DFT results

r2SCAN run on ordered Ga₀.₇₅Al₀.₂₅Sb [Pmm2, orthorhombic], tin substitutional on antimony (Sn_Sb) (next to 2 Al and 2 Ga), 1 in 16 (remark: doubtful) finished: substitution energy E_sub = 0.92 eV
PET-OMAD-S+D3(BJ) (machine-learned potential) run on In4AlP3As2 [R3m], (11-20) surface, 8.4 Å film finished: γ_surf = 0.91 J/m2
PBEsol run on Co₂ZrSi₂ [I4/mmm, tetragonal], hafnium substitutional on zirconium (Hf_Zr), 1 in 5 finished: cell parameter a = 3.702 angstrom, length of lattice vector c = 9.570 angstrom, doped-site bond distance d_avg, averaged over the 16 nearest neighbours = 2.943 angstrom, per-atom volume change ΔV/V0 = -0.299 %
PBEsol run on ordered Ba₀.₅Sr₀.₅TiO₃ [Amm2, orthorhombic], fluorine substitutional on oxygen (F_O) (site 1 of 4), 1 in 18 finished: cell parameter a = 3.932 angstrom, b-axis length = 7.971 angstrom, length of lattice vector c = 7.877 angstrom, doped-site bond distance d_avg, averaged over the 2 nearest neighbours = 2.167 angstrom, per-atom volume change ΔV/V0 = 0.241 %
LDA run on Sc₂F₃Br₃ [R3, rhombohedral], 2D form, 1 layer (remark: doubtful) finished: E_vac − E_VBM = 6.65 eV
PET-OMat-S (machine-learned potential) run on ordered Cd₀.₅Zn₀.₅O [P3m1, trigonal], neutral zinc vacancy (V_Zn) (site 1 of 2), 32-atom cell, from the pure elements finished: ΔEf = 5.47 eV
LDA run on MgPbZr2S6 [Pm], neutral Pb interstitial, 30-atom cell, from the pure elements (remark: doubtful: it includes the strain energy of another functional's geometry) finished: ΔEf = 0.07 eV
LDA run on HfPt₃Se₄Te₄ [P3m1, trigonal], 2D form, 2 layers (remark: doubtful: the gap is so narrow that the bands may be crossed or inverted) finished: calculated minimum vertical band gap = 0.247 eV
PBEsol run on InS (indium monosulfide), phosphorus substitutional on sulfur (P_S) in a sheet, 5.56% P finished: E_vac − E_VBM = 6.05 eV
PET-OMat-S (machine-learned potential) run on Al₅BN₄P₂ [P3m1, trigonal], neutral boron self-interstitial (Bᵢ), 36-atom cell, from the pure elements finished: ΔEf = 1.22 eV
rev-vdW-DF2 run on Sc8InGaAl2N12 [P-1], neutral Sc vacancy (site 1 of 4), 24-atom cell finished: calculated largest Eg near the Fermi energy = 1.154 eV, calculated E_LUMO − E_HOMO = 0.000 eV
PET-OMAD-S (machine-learned potential) run on MoAlB MAB phase [Cmcm, orthorhombic], (001) surface plane, 6.2 Å film finished: γ_surf = 2.83 J/m2
r2SCAN run on ordered In₀.₅Ga₀.₅Sb₀.₅As₀.₅ [R3m, rhombohedral] finished: DOS within ~0.4 eV of EF = 0.078 states/eV per atom
PBE run on KMgH3 [Pm-3m], neutral Mg vacancy, 40-atom cell, from the pure elements (remark: doubtful: it includes the strain energy of another functional's geometry) finished: ΔEf = 5.40 eV
LDA run on Sn2GeSi3N8 [Pm] finished: calculated bandgap energy = 2.48 eV
PBEsol run on β-gallium oxide, mercury substitutional on gallium (Hg_Ga) (4-fold site), 25% Hg finished: cell parameter a = 12.58 angstrom, b-axis length = 3.052 angstrom, length of lattice vector c = 6.026 angstrom, doped-site bond distance d_avg, averaged over the 4 nearest neighbours = 2.161 angstrom, per-atom volume change ΔV/V0 = 7.428 %
PBE run on Hf3CN2 [Immm], (010) surface, 9.1 Å film finished: DOS within ~0.2 eV of EF = 0.220 states/eV per atom
PBE run on wurtzite Si₀.₅Ge₀.₅ [P6₃mc, hexagonal], (101̄0) surface plane, 6.8 Å film, hydrogen-capped (remark: doubtful: it includes the strain energy of another functional's geometry) finished: E_surf with the bulk solid and H₂ molecules as reference states = 0.213 J/m2
r2SCAN+D3(BJ) run on PdTa₂Se₅ [Cmcm, orthorhombic], 2D form, 1 layer finished: calculated bandgap energy = 0.00 eV
PBE run on LiMgPdHg [F-43m], Au substituting for Hg, 1 in 8 finished: substitution energy E_sub = -0.31 eV
PBE0@PBE run on rocksalt aluminum nitride, (110) surface plane, 5.7 Å film finished: calculated bandgap energy = 2.75 eV; vs experiment: bulk AlN (2H, P63mc): band gap 6.2 eV (300 K)
vdW-DF2 run on HfSTe [P6̄m2, hexagonal], antimony substitutional on sulfur (Sb_S), 1 in 8 finished: DOS within ~0.4 eV of EF = 0.416 states/eV per atom
PBEsol run on ordered Sc₀.₆In₀.₄N [C2/m, monoclinic] finished: cell volume per atom = 11.7 Å³/atom
PBEsol run on FePd (iron palladium) [R3̄m, rhombohedral], (112̄0) surface plane, 8.0 Å film finished: WF = 4.55 eV
AM05 run on InGaSb2 [P3m1], (11-20) surface, 6.7 Å film (remark: doubtful: it includes the strain energy of another functional's geometry) finished: γ_surf = 0.38 J/m2
HSE06 run on Mg2TeSe [R-3m] finished: calculated bandgap energy = 1.17 eV
r2SCAN run on HfWO₄ [Cmmm, orthorhombic], (010) surface plane, 6.9 Å film finished: γ_surf = 0.99 J/m2
PET-MAD-S 1.6 (machine-learned potential) run on Pt₂Al₃ [P3̄m1, trigonal] finished: formation energy per atom = -1.07 eV atom⁻¹; vs experiment: formation enthalpy -475 kJ/mol (quoted from the de Boer and Pretorius compilations)
PBEsol run on Mo2Co2Ni [I4/mmm], (110) surface, 5.5 Å film finished: DOS within ~0.2 eV of EF = 1.418 states/eV per atom, spin polarisation near the Fermi level = -48.25 %, maximum atom-resolved spin moment = 1.445 μ_B
optB88-vdW run on W₃S₄Se₂ [Cm, monoclinic] finished: hole eff. mass (directional harmonic avg.) = 0.742 m_0
r2SCAN+D3(BJ)-ATM run on SnSSe [P3̄m1, trigonal], tantalum substitutional on tin (Ta_Sn), under -0.8% of biaxial strain in the (0001) plane (on the ordered crystal's own axes), 25% Ta (remark: doubtful: the moment doesn't fit the electron count, so bands are partly filled on this k-mesh) finished: net μ_spin per cell = 0.714 μ_B, maximum atom-resolved spin moment = 0.422 μ_B
PBE run on ilmenite-type zinc metagermanate, gallium substitutional on germanium (Ga_Ge), 25% Ga finished: cell parameter a = 5.071 angstrom, length of lattice vector c = 14.01 angstrom, doped-site bond distance d_avg, averaged over the 6 nearest neighbours = 2.005 angstrom, per-atom volume change ΔV/V0 = 0.476 %